Calculated properties

Task: estimate the r²SCAN result for orthorhombic Sc₂Se₃ (#70) (temperature: 600 K).
Answer: lattice thermal conductivity (κl) along [100] 2.1 W/m·K, κ_lat (b axis) 2.1 W/m·K and phonon thermal conductivity parallel to c 2.0 W/m·K

Task: estimate the r²SCAN result for ZnRh2O4 (Fd-3m) (at 300 K).
Answer: lattice heat conductivity 53 W/m·K, κL (isotopically pure) 55 W/m·K, lattice thermal conductivity at a grain size of 100 nm 21 W/m·K, lattice thermal diffusivity αL 19 mm²/s, volumetric specific heat at constant volume 2.78 MJ/(m³ K) and specific-heat-weighted anharmonic phonon linewidth in percent of frequency 0.34

Task: estimate the r2SCAN+U result for rhombohedral BaNi₂(AsO₄)₂ (#148) (temperature: 300 K).
Answer: lattice heat conductivity 3.6 W/m·K, κL (isotopically pure) 3.7 W/m·K, lattice thermal conductivity at a grain size of 100 nm 2.8 W/m·K, lattice thermal diffusivity αL 1.5 mm²/s, volumetric specific heat at constant volume 2.39 MJ/(m³ K) and specific-heat-weighted anharmonic phonon linewidth in percent of frequency 2.1

Q: What does r²SCAN give for monoclinic KV₃O₈ (#11) (temperature: 300 K)?
A: The lattice thermal conductivity (κl) along [100] is 2.6 W/m·K, the κ_lat (b axis) is 1.7 W/m·K and the phonon thermal conductivity parallel to c is 0.81 W/m·K.

Q: What does r2SCAN+rVV10 give for tetragonal Cd₂SnSiAs₄ (#82) (temperature: 300 K)?
A: The lattice thermal conductivity (κl) along [100] is 6.2 W/m·K, the κ_lat (b axis) is 6.2 W/m·K and the phonon thermal conductivity parallel to c is 5.6 W/m·K.

Q: What does r²SCAN give for trigonal Ag₂ScAlO₄ (#164) (temperature: 300 K)?
A: The lattice heat conductivity is 20 W/m·K, the κL (isotopically pure) is 20 W/m·K, the lattice thermal conductivity at a grain size of 100 nm is 13 W/m·K, the lattice thermal diffusivity αL is 7.5 mm²/s, the volumetric specific heat at constant volume is 2.60 MJ/(m³ K) and the specific-heat-weighted anharmonic phonon linewidth in percent of frequency is 1.6.

Task: estimate the r²SCAN result for high-pressure clinoenstatite (MgSiO₃) (temperature: 600 K).
Answer: lattice heat conductivity 6.3 W/m·K, κL (isotopically pure) 6.3 W/m·K, lattice thermal conductivity at a grain size of 100 nm 5.1 W/m·K, lattice thermal diffusivity αL 1.8 mm²/s, volumetric specific heat at constant volume 3.57 MJ/(m³ K) and specific-heat-weighted anharmonic phonon linewidth in percent of frequency 2.3

Task: estimate the r²SCAN result for orthorhombic Ag₂GaSbS₄ (#31) (temperature: 300 K).
Answer: lattice thermal conductivity (κl) along [100] 1.1 W/m·K, κ_lat (b axis) 0.64 W/m·K and phonon thermal conductivity parallel to c 0.99 W/m·K

Q: What does r2SCAN+U give for monoclinic Fe₂Ge₃O₈ (#12) (temperature: 300 K)?
A: The lattice heat conductivity is 14 W/m·K, the κL (isotopically pure) is 14 W/m·K, the lattice thermal conductivity at a grain size of 100 nm is 7.7 W/m·K, the lattice thermal diffusivity αL is 5.1 mm²/s, the volumetric specific heat at constant volume is 2.83 MJ/(m³ K) and the specific-heat-weighted anharmonic phonon linewidth in percent of frequency is 1.6.

Task: estimate the r2SCAN+rVV10 result for tetragonal Cd₄Te₂SeS (#121) (temperature: 300 K).
Answer: lattice thermal conductivity (κl) along [100] 3.4 W/m·K, κ_lat (b axis) 3.4 W/m·K and phonon thermal conductivity parallel to c 3.0 W/m·K

Q: What does r2SCAN+rVV10 give for monoclinic Sr₂CaMgSe₄ (#10) (temperature: 300 K)?
A: The lattice heat conductivity is 2.9 W/m·K, the κL (isotopically pure) is 3.0 W/m·K, the lattice thermal conductivity at a grain size of 100 nm is 2.1 W/m·K, the lattice thermal diffusivity αL is 2.0 mm²/s, the volumetric specific heat at constant volume is 1.50 MJ/(m³ K) and the specific-heat-weighted anharmonic phonon linewidth in percent of frequency is 2.8.

Task: estimate the r2SCAN+rVV10 result for beta-HfNBr (temperature: 600 K).
Answer: lattice heat conductivity 6.3 W/m·K, κL (isotopically pure) 6.4 W/m·K, lattice thermal conductivity at a grain size of 100 nm 4.9 W/m·K, lattice thermal diffusivity αL 3.0 mm²/s, volumetric specific heat at constant volume 2.13 MJ/(m³ K) and specific-heat-weighted anharmonic phonon linewidth in percent of frequency 1.5

Task: estimate the r²SCAN result for BeP2O6 (P21/c) (at 300 K).
Answer: lattice heat conductivity 4.0 W/m·K, κL (isotopically pure) 4.0 W/m·K, lattice thermal conductivity at a grain size of 100 nm 3.3 W/m·K, lattice thermal diffusivity αL 1.9 mm²/s, volumetric specific heat at constant volume 2.06 MJ/(m³ K) and specific-heat-weighted anharmonic phonon linewidth in percent of frequency 2.0

Task: estimate the r²SCAN result for tetragonal Be₂GeSiN₄ (#82) (temperature: 300 K).
Answer: lattice heat conductivity 94 W/m·K, κL (isotopically pure) 110 W/m·K, lattice thermal conductivity at a grain size of 100 nm 31 W/m·K, lattice thermal diffusivity αL 37 mm²/s, volumetric specific heat at constant volume 2.57 MJ/(m³ K) and specific-heat-weighted anharmonic phonon linewidth in percent of frequency 0.19

Task: estimate the r2SCAN+rVV10 result for rhombohedral PtS₂ (#166) (temperature: 300 K).
Answer: lattice thermal conductivity (κl) along [100] 160 W/m·K, κ_lat (b axis) 160 W/m·K and phonon thermal conductivity parallel to c 2.9 W/m·K
When PtS2 (P-3m1) is measured, the thermal conductivity is 85.6 W/(m K) (film, 4 nm, in the basal plane, 295 K, optothermal Raman).

Task: estimate the r²SCAN result for monoclinic ScTaO₄ (#14) (temperature: 300 K).
Answer: lattice thermal conductivity (κl) along [100] 7.2 W/m·K, κ_lat (b axis) 8.4 W/m·K and phonon thermal conductivity parallel to c 11 W/m·K

Q: What does r²SCAN give for trigonal BaBiAsO₆ (#149) (temperature: 600 K)?
A: The lattice thermal conductivity (κl) along [100] is 2.7 W/m·K, the κ_lat (b axis) is 2.7 W/m·K and the phonon thermal conductivity parallel to c is 1.7 W/m·K.

Task: estimate the r²SCAN result for ZnBeSe2 (Cm) (at 600 K).
Answer: lattice thermal conductivity (κl) along [100] 6.8 W/m·K, κ_lat (b axis) 8.5 W/m·K and phonon thermal conductivity parallel to c 6.7 W/m·K

Q: What does r²SCAN give for trigonal Rb₂TcF₆ (#164) (temperature: 300 K)?
A: The lattice thermal conductivity (κl) along [100] is 1.2 W/m·K, the κ_lat (b axis) is 1.2 W/m·K and the phonon thermal conductivity parallel to c is 0.99 W/m·K.

Q: What does r²SCAN give for Sr2AlRuO6 (Fm-3m) (at 300 K)?
A: The lattice heat conductivity is 8.5 W/m·K, the κL (isotopically pure) is 8.6 W/m·K, the lattice thermal conductivity at a grain size of 100 nm is 7.2 W/m·K, the lattice thermal diffusivity αL is 3.0 mm²/s, the volumetric specific heat at constant volume is 2.84 MJ/(m³ K) and the specific-heat-weighted anharmonic phonon linewidth in percent of frequency is 2.0.

Q: What does r²SCAN give for monoclinic CdZn₂O₃ (#9) (temperature: 300 K)?
A: The lattice heat conductivity is 10 W/m·K, the κL (isotopically pure) is 11 W/m·K, the lattice thermal conductivity at a grain size of 100 nm is 6.1 W/m·K, the lattice thermal diffusivity αL is 3.9 mm²/s, the volumetric specific heat at constant volume is 2.59 MJ/(m³ K) and the specific-heat-weighted anharmonic phonon linewidth in percent of frequency is 1.0.

Task: estimate the r2SCAN+U result for tetragonal ZnMnO₂ (#122) (temperature: 300 K).
Answer: lattice thermal conductivity (κl) along [100] 26 W/m·K, κ_lat (b axis) 26 W/m·K and phonon thermal conductivity parallel to c 26 W/m·K

Q: What does r²SCAN give for Cu2FeSn3S8 (R-3m) (at 600 K)?
A: The lattice thermal conductivity (κl) along [100] is 2.0 W/m·K, the κ_lat (b axis) is 2.0 W/m·K and the phonon thermal conductivity parallel to c is 1.2 W/m·K.

Task: estimate the r²SCAN result for orthorhombic In₂SnTeO₈ (#65) (temperature: 300 K).
Answer: lattice heat conductivity 22 W/m·K, κL (isotopically pure) 22 W/m·K, lattice thermal conductivity at a grain size of 100 nm 12 W/m·K, lattice thermal diffusivity αL 8.7 mm²/s, volumetric specific heat at constant volume 2.51 MJ/(m³ K) and specific-heat-weighted anharmonic phonon linewidth in percent of frequency 1.1